DFT results

r²SCAN run on Al2B3As3Sb2 (Imm2), ε = +3% along [010], all other strain components zero finished: mean nearest-neighbour distance = 2.265 Å, shortest Al–neighbor distance in the first coordination shell = 2.438 Å, distance from aluminum to the furthest atom in its first coordination sphere = 2.597 Å
MN15-L run on HfAc2N2S2 (I4/mmm), ε = +3% along [001], all other strain components zero (remark: doubtful) finished: harmonic mean of the directional hole effective masses = 0.380 m_0
r2SCAN+D3(BJ) run on In2Se5 (Cc), uniaxial [100] strain of -2% finished: volume per atom = 27.5 Å^3/atom
PET-OMat-S (machine-learned potential) run on GaPd5Zr (P4/mmm) finished: elastic stiffness constant C44 = 75.42 GPa, Poisson's ratio (Hill) = 0.317, longitudinal wave velocity of the polycrystalline aggregate = 4.794 km s⁻¹, shear sound speed (polycrystalline) = 2.483 km s⁻¹, θ_D from elastic constants = 325.0 K
GGA-PBEsol run on TiPt4SSe9 (P3m1) (remark: doubtful: it includes the strain energy of another functional's geometry) finished: formation energy per atom = -0.53 eV/atom
GGA-PBEsol run on ZnTi2N MAX phase, -1% (0001) biaxial strain finished: average DOS within approximately ±0.2 eV of the Fermi level = 0.575 states/eV per atom, energy difference ΔE with respect to the unstrained lattice = 2.728 meV/atom, average in-plane stress (tensile positive) = -3.051 GPa
GGA-PBEsol run on PtCo4Ni3 (Pmm2) finished: average DOS within approximately ±0.2 eV of the Fermi level = 1.120 states/eV per atom, spin polarization P close to the Fermi level = -70.22 %, G_Hill = 114.3 GPa, aggregate Young's modulus Y (VRH) = 295.7 GPa, largest atomic spin magnetic moment = 1.769 μ_B, Poisson's ratio (Hill) = 0.294
TASK run on post-aragonite BaCO3 finished: electron band mass = 1.94 m_0
GGA-PBEsol run on CdZnCs4Sb2H2 (Pm) finished: volume per atom = 35.9 Å^3/atom
HSE run on rock-salt GaTe, uniaxial [001] strain of +0.75% finished: calculated bandgap = 0.00 eV [measured: unstrained GaTe (C2/m): band gap = 1.66 eV (298 K)]
GGA-PBEsol run on Rh4Co (I4/m) finished: volume per atom = 13.0 Å^3/atom
HSE run on Sn2Ta2NiCo6 (P3m1) finished: calculated bandgap = 0.00 eV
GGA-PBEsol run on In2RuAlO6 (R-3), on the lattice of Bi2RuAlO6 finished: magnetic moment per atom = 0.10 Bohr magnetons per atom
GGA-PBEsol run on Ga2S3 (Cm) finished: volume per atom = 23.4 Å^3/atom [measured: Ga2S3 (Cc): volume = 21.34 Å³/atom (294 K, diffraction)]
GGA-PBEsol run on W5V3 (Im-3m), uniaxial [111] strain of -1.2% finished: volume per atom = 14.6 Å^3/atom
PET-MAD-S 1.6 (machine-learned potential) run on AgZrHf (P4/mmm) (remark: without LO-TO splitting) finished: highest phonon wavenumber at q = 0 (without LO–TO splitting) = 187 1/cm
HSE run on Al2HfF8 (C2/m), +1% (010) biaxial strain finished: volume per atom = 13.8 Å^3/atom
DFT-LDA run on OsS2I12 (C2/m) (remark: doubtful: it includes the strain energy of another functional's geometry) finished: formation energy per atom = -0.30 eV/atom
HSE12s run on AgCu2Zn (P4/mmm) finished: volume per atom = 14.2 Å^3/atom
GGA-PBEsol run on Ni2YbO4 (C2/m) finished: formation energy per atom = -1.54 eV/atom
r²SCAN run on GaCoGe (Pnma), -2.25% (001) biaxial strain finished: volume per atom = 14.0 Å^3/atom
HSE12 run on AlNb4Ti5 (P4/mmm), using the Ti5W4Al cell parameters finished: calculated bandgap = 0.00 eV
LDA+U run on UCs2O2Cl4 (C2/m), +2.25% biaxial strain in (001), no Poisson relaxation finished: energy difference ΔE with respect to the unstrained lattice = 3.567 meV/atom, average in-plane stress (tensile positive) = 0.897 GPa
HSE run on Ca3Hg3As2Sb (P-62m) finished: calculated bandgap = 0.00 eV